Simulation summary

crystal; space group; case; experiment; method; remark; result
monoclinic IrP2(010); P2_1/c, #14; slab thickness = 5.8 Å; -; HSE06 hybrid DFT; -; electron affinity 4.65 eV
orthorhombic ordered Mg0.5Cd0.5O; Pmmn, #59; neutral O-site vacancy (VO) (next to 4 Cd and 2 Mg), 32-atom cell, chemical potentials of the pure elements; -; optB86b-vdW; doubtful: it includes the strain energy of another functional's geometry; defect formation energy 3.72 eV
CdHgTe2; P21/c; sheet, 3 layers; -; rVV10; -; electron affinity 4.69 eV
NaAlPO4F; C2/c; Si substituting for P, 1 in 4; -; r2SCAN+rVV10; -; "net spin moment of the cell 1 μB; largest spin moment on one atom 0.278 μB"
hexagonal Ti2Nb3CN4; P-6m2, #187; neutral Ti-site vacancy (VTi), 40-atom cell, chemical potentials of the pure elements; -; DFT-LDA; doubtful: it includes the strain energy of another functional's geometry; defect formation energy 4.19 eV
Ba3Al2GeSi; Imm2; -; -; PET-MAD-S 1.6 (machine-learned potential); without LO-TO splitting; top optical phonon 350 cm⁻¹
tetragonal Pd9NiSn2; P4/mmm, #123; -; -; r2SCAN meta-GGA; "not the ground state; doubtful"; bulk modulus 174 GPa
triclinic Ge7S3SeTe3; P1, #1; C dopant on a Ge site (CGe) (site 3 of 7), 1 in every 14 substituted; -; WC; -; computed gap between filled and empty levels 0.000 eV
monoclinic Mo2S2SeTe; C2/m, #12; 2D form, 2-layer slab; -; r2SCAN+D3(BJ); -; hole mass (harmonic mean over directions) 2.270 m_e
trigonal In4Au3SnBi; P3m1, #156; Ge dopant on an In site (GeIn) (site 4 of 4), 1 in every 16 substituted; -; rev-vdW-DF2; -; density of states within about 0.4 eV of the Fermi level 0.362 states/eV per atom
MnZn2N3; Cmc21; -; -; r2SCAN meta-GGA; not the ground state; "largest spin moment on one atom 1.768 μB; density of states within about 0.4 eV of the Fermi level 0.092 states/eV per atom; spin polarisation near the Fermi level 86.00 %"
hexagonal Ag2PdSn; P-6m2, #187; In dopant on a Pd site (InPd), 1 in every 9 substituted; -; DFT (PBEsol); doubtful; substitution energy -1.23 eV
orthorhombic InAl2P2Sb; Imm2, #44; Si dopant on an Al site (SiAl) (next to 4 P), 1 in every 10 substituted; -; SCAN+rVV10; -; "computed widest gap near the Fermi level 0.629 eV; computed gap between filled and empty levels 0.000 eV"
rhombohedral Cd2Zn3S2Te3(11-20); R3m, #160; slab thickness = 8.4 Å; -; vdW-DF-cx; doubtful: it includes the strain energy of another functional's geometry; surface energy 0.37 J/m²
Ni3AuBi8; R-3; (0001) surface, 11.2 Å film; -; r2SCAN meta-GGA; doubtful: the cells may differ in a second way, such as a distortion that only some of them made, so their differences needn't come from the stated change; work function 4.14 eV
ScRhPtIn; -; (100) surface slab, approximately 11 Å thick, with Ga on the outermost In sites; -; r2SCAN meta-GGA; -; density of states within about 0.2 eV of the Fermi level 0.425 states/eV per atom
orthorhombic ZrNiBi; Cmcm, #63; 2D form, 2-layer slab; -; r2SCAN+D3(BJ); doubtful; cleavage energy 0.67 J/m²
monoclinic Ga4TaNb3O16; C2, #5; -; -; SG4; -; mean electron mass 1.05 electron masses
ferroelectric LiTaO3; R3c, #161; Fe dopant on a Li site (FeLi), 1 in every 8 substituted; -; LAK; doubtful: it includes the strain energy of another functional's geometry; substitution energy 4.10 eV
orthorhombic Nb2CN; Cmc2_1, #36; B dopant on a N site (BN), 1 in every 8 substituted; -; r2SCAN+SOC; doubtful: it includes the strain energy of another functional's geometry; substitution energy 3.67 eV
tetragonal Zr3Fe(110); P4/mmm, #123; slab thickness = 9.0 Å; -; HSE06 hybrid DFT; doubtful; net moment 0.11 μB per atom
tetragonal Cs2VF4; I4/mmm, #139; Cl dopant on a F site (Cl(F)) (next to 1 V), 1 in every 20 substituted; -; r2SCAN meta-GGA; not the ground state; "computed widest gap near the Fermi level 1.973 eV; computed gap between filled and empty levels 1.973 eV"
Be2Ru; P63/mmc; (10-10) surface, 11.2 Å film; -; r2SCAN meta-GGA; -; density of states within about 0.2 eV of the Fermi level 0.658 states/eV per atom
triclinic Rb2AgPS4(100); P-1, #2; slab thickness = 11.5 Å; bulk Rb2AgPS4 (P-1): band gap = 2.6 eV (298 K, diffuse reflectance); r2SCAN meta-GGA; -; computed smallest direct gap 2.819 eV